DFT results

orthorhombic Ti2NbVO8 [Pmmm], -0.5% biaxial strain in the (001) plane
functional: PBE
volume per atom: 10.8 A^3/atom

TaVS5 [I4mm]
functional: PBEsol
volume per atom: 31.0 A^3/atom

cubic Rb2SnBr6, +3% biaxial strain in the (110) plane
functional: r2SCAN
volume per atom: 36.0 A^3/atom

hexagonal BN [P-6m2], +1% biaxial strain in the (0001) plane
functional: LDA
volume per atom: 8.9 A^3/atom
measured: unstrained BN (F-43m): volume = 5.91 Å³/atom (diffraction)

cubic NaTaO3 [Pm-3m]
functional: PBE
volume per atom: 12.6 A^3/atom
measured: volume = 12.15 Å³/atom (diffraction)

trigonal ZrSiC2 [P3m1]
functional: r2SCAN
volume per atom: 13.4 A^3/atom

orthorhombic TiZr2TaSi4 [Pmm2]
functional: MACE-MPA-0 (machine-learned potential)
volume per atom: 16.7 A^3/atom

rhombohedral Al2InGaS6 [R3]
functional: PBE
volume per atom: 19.0 A^3/atom

rhombohedral ZnTlScO4 [R3m]
functional: SevenNet-l3i5+D3(BJ) (machine-learned potential)
volume per atom: 13.4 A^3/atom

Nd2ZnTiO6 [P4/mmm]
functional: rigid-ion Morse (force field)
volume per atom: 12.3 A^3/atom

osbornite (TiN), +2% biaxial strain in the (001) plane
functional: PET-MAD-S 1.6 (machine-learned potential)
volume per atom: 9.8 A^3/atom
measured: unstrained TiN (Fm-3m): volume = 9.51 Å³/atom (diffraction)

trigonal AuCu5I6 [P3m1], -1% biaxial strain in the (11-20) plane
functional: MACE-MPA-0 (machine-learned potential)
volume per atom: 28.9 A^3/atom

tetragonal Co4Ti4Ge7 [I4/mmm]
functional: PBE
volume per atom: 14.1 A^3/atom

Mg2Zn3Se5 [R3m]
functional: PBE
volume per atom: 24.9 A^3/atom

monoclinic Cd4Hg4S7Se [Pm], -0.5% biaxial strain in the (001) plane
functional: Stillinger-Weber (force field)
volume per atom: 25.2 A^3/atom

rhombohedral Cu2AsBr [R3m]
functional: PBE+D3
volume per atom: 20.8 A^3/atom

tetragonal ScCu2 [I4/mmm], at 10 GPa
functional: PET-OMAD-S (machine-learned potential)
volume per atom: 13.4 A^3/atom

cubic IrInP [F-43m]
functional: PET-MAD-S 1.6 (machine-learned potential)
volume per atom: 18.5 A^3/atom

In8N7As [Cm], -1% biaxial strain in the (100) plane
functional: PBE
volume per atom: 17.2 A^3/atom

TiMoSe4 [P-6m2], +2% uniaxial strain along [0001]
functional: GFN1-xTB (tight binding)
remark: doubtful: it relaxed to a cell whose proportions differ from the given one's by over 8%
volume per atom: 20.2 A^3/atom

hexagonal CdS
functional: PBE+D4
volume per atom: 25.2 A^3/atom
measured: volume = 25.12 Å³/atom (diffraction)

tetragonal Sc2O2Te [I4/mmm], -1% uniaxial strain along [001]
functional: PBE
volume per atom: 16.3 A^3/atom

rhombohedral C3Si2 [R3m], -3% biaxial strain in the (11-20) plane
functional: GFN1-xTB (tight binding)
volume per atom: 9.9 A^3/atom

monoclinic TaNbO5 [Pm], at 1.5 GPa
functional: PET-MAD-S 1.6+D3(BJ) (machine-learned potential)
volume per atom: 13.6 A^3/atom